First-principles data

When SrMg2Sb2 (P-3m1) is calculated with HSE06, the calculated band gap is 1.51 eV.
When tetragonal Cu₆ZnSn (P4/mmm) is calculated with r2SCAN, the formation energy is 0.21 eV per atom.
When trigonal Co₄CuC₄ (P3̄m1) is calculated with r2SCAN, the volume is 10.0 Å³ per atom.
When a rhombohedral V₃Mn₃RuGa(022̄1) slab (R3̄m) is calculated with r2SCAN, the surface energy is 2.09 J/m².
When hexagonal Li₄O(O₂) (P6₃mc) is calculated with r2SCAN, the density is 2.16 g/cm³, the energy above competing phases is 66 meV/atom and the cohesive energy is 3.78 eV/atom.
We ran r2SCAN on orthorhombic BaMg₂Sn (Cmcm) and found that its volume is 30.2 Å³ per atom.
When orthorhombic V₄N₃ (Pbam) is calculated with r2SCAN, the largest atomic moment is 0.59 μB, the magnetisation is 0.00 T, the size of the spin polarisation at Fermi level is 0.00 % and the lead of parallel spins over the best other order is -13 meV per magnetic atom.
We ran r2SCAN on monoclinic Pt₂WO₅ (Pm) (remark: the magnetic order is undecided) and found that its largest atomic moment is 0.16 μB, its size of the spin polarisation at Fermi level is 24 % and its lead of parallel spins over the best other order is 0.0 meV per magnetic atom.
When BaTeO2(SO4) (P21) is calculated with r2SCAN, the formation energy is -1.89 eV per atom.
When CrN2 (P-6m2) is calculated with r2SCAN, the density is 5.69 g/cm³, the energy above competing phases is 259 meV/atom and the cohesive energy is 4.67 eV/atom.
When Zr3B4 (Immm) is calculated with r2SCAN, the density is 6.20 g/cm³, the cohesive energy is 6.85 eV/atom and the states at Fermi level is 0.41 per eV per atom.
We ran r2SCAN on NaCaGd2Y3O5Br2Cl4 (Cm) and found that its shear modulus is 18 GPa and its Young's modulus is 46 GPa.
We ran r²SCAN+DMFT at 600 K with a fixed double counting, paramagnetic on orthorhombic CrMn₂GeC (Cmcm) (double counting: fixed, bands: r2scan, kelvin: 600) and found that its paramagnet's gap by DMFT is 0.0 eV, its lasting local moment by DMFT is 1.76 μB and its instantaneous local moment by DMFT is 2.56 μB.
We ran r²SCAN+U on Mg6Mo2O9 (C2/m) and found that its shear modulus is 112 GPa and its Young's modulus is 272 GPa.
We ran r²SCAN+U on NbV7O8 (C2/m) and found that its volume is 10.2 Å³ per atom.
When hexagonal DyCo₄B (P6/mmm) is calculated with r2SCAN, the volume is 12.2 Å³ per atom.
When NbNi3Se5 (C2/m) is calculated with r²SCAN+rVV10, the density is 6.88 g/cm³, the energy above competing phases is 64 meV/atom, the cohesive energy is 4.41 eV/atom and the states at Fermi level is 0.27 per eV per atom.
We ran HSE06 fit to orders on tetragonal Cu₂GeO₄ (I4₁/a) (transition: Néel) and found that its Curie-Weiss temperature by the fit to orders in HSE06 is -104 K. In experiments on Cu2GeO4 (spinel, I41/amd), the Curie-Weiss temperature is -89 K.
We ran r2SCAN on a monoclinic K₈Ag₂MoS₈(011) slab (P2/c) (remark: perhaps lowered by a distortion) and found that its surface energy is 0.18 J/m².
We ran r2SCAN on a cubic ScIrTe(100) slab (F4̄3m) and found that its surface energy is 1.30 J/m².
When a rhombohedral Bi₃HfIr₄O₁₄(112̄0) slab (R3̄m) is calculated with r2SCAN, the surface energy is 1.30 J/m².
We ran r²SCAN+U on Co2Au2O5 (P-1) and found that its volume is 13.2 Å³ per atom.
We ran r2SCAN on cubic silicon diphosphate (SiP₂O₇) (Pa3̄) and found that its volume is 11.2 Å³ per atom. In experiments on SiP2O7 (P21/c), the volume is 10.88 Å³/atom (diffraction).
We ran G₀W₀@r²SCAN on tetragonal Be₁₅SiB₂C₆ (P4̄m2) and found that its calculated excess of the least direct gap over the band gap by G0W0, before the exciton is 0.07 eV.